{"formula": "Cs2PdF6", "sg": "P-3m1", "xc": "r2SCAN+D3(BJ)-ATM", "computed band gap [eV]": 2.8}
{"formula": "cooperite (platinum monosulfide)", "case": "-0.5% [100] uniaxial strain", "xc": "hybrid DFT (HSE06)", "computed band gap [eV]": 1.7, "experimental value": "unstrained PtS (P42/mmc): band gap = 0.64 eV (thermal gap)"}
{"formula": "Hf2Ti2Al3", "sg": "P6/mmm", "xc": "r2SCAN+SOC", "computed band gap [eV]": 0.0}
{"formula": "RuN2", "sg": "Pnnm", "case": "+1.5% uniaxial strain along [001]", "xc": "hybrid DFT (HSE06)", "computed band gap [eV]": 0.0}
{"formula": "BaAg2TiF8", "sg": "P2/m", "case": "2 GPa", "xc": "HISS", "computed band gap [eV]": 4.3}
{"formula": "NiPtF6", "sg": "R-3", "case": "-1.5% biaxial strain in the (10-10) plane", "xc": "DFT-PBEsol", "computed band gap [eV]": 1.0}
{"formula": "InSe (indium monoselenide)", "sg": "C2/m", "case": "+1.5% biaxial strain parallel to (100), zero out-of-plane strain", "xc": "HSE06+D3", "computed band gap [eV]": 1.8, "experimental value": "unstrained InSe (R3m): band gap = 1.26 eV (300 K, Photoluminescence)"}
{"formula": "Na2La4Ta2S11O", "sg": "P1", "xc": "optB86b-vdW", "computed band gap [eV]": 1.4}
{"formula": "HfTi2Zn3", "sg": "P-3m1", "xc": "DFT (r2SCAN)", "computed band gap [eV]": 0.0}
{"formula": "In4Ga2P3As3", "sg": "P3m1", "case": "3 GPa", "xc": "hybrid DFT (HSE06)", "computed band gap [eV]": 1.0}
{"formula": "Ba2PtCuN", "sg": "P4/mmm", "xc": "DFT (LDA)", "computed band gap [eV]": 0.0}
{"formula": "Li12Bi3Sb", "sg": "Pm-3m", "xc": "hybrid DFT (HSE06)", "computed band gap [eV]": 0.8}
{"formula": "ScTeBr", "sg": "C2/m", "xc": "DD-r2SCANH", "computed band gap [eV]": 2.5}
{"formula": "NbPt2", "sg": "Cmcm", "xc": "DFT (r2SCAN)", "computed band gap [eV]": 0.0}
{"formula": "GeTiO4", "sg": "C2221", "case": "constrained to the GeSiO4 lattice", "xc": "HSE03", "computed band gap [eV]": 5.5}
{"formula": "BiMoN3", "sg": "Cmcm", "case": "-3% isotropic strain within the (001) plane", "xc": "DFT (r2SCAN)", "computed band gap [eV]": 0.5}